Simulation summary

* tetragonal AlGaNiRu in P4mm: PET-OMat-S (machine-learned potential) formation energy per atom -0.52 eV per atom
* monoclinic MoS4Ta in Pm, sheet, number of layers: 2: SCAN WF 6.19 eV
* Ga3AlP3As in R3m, neutral P vacancy (site 2 of 3), 32-atom cell: PBE average outward movement of the atoms coordinating the defect site -0.104 Å, max. displacement of host atoms 0.279 Å
* tetragonal Ge4Mo3Si4W in P4mm: PBE lattice parameter a 4.641 Å, c-axis lattice parameter 8.087 Å
* rock-salt vanadium carbide: PBEsol V/N 8.7 Å³/atom; vs expt.: volume 9.14 Å³/atom (diffraction)
* C in Fd-3m, (111) surface, 10.3 Å film, hydrogen-capped: HSE06@PBE conduction band minimum below the vacuum level 0.68 eV
* rhombohedral PbS2Sn in R-3m, (10-10) surface plane, d_slab = 7.1 Å: HSE06@PBE conduction band minimum below the vacuum level 4.02 eV
* rhombohedral CuFeO6Ti2 in R3: PBEsol lattice parameter a 5.040 Å, c-axis lattice parameter 13.81 Å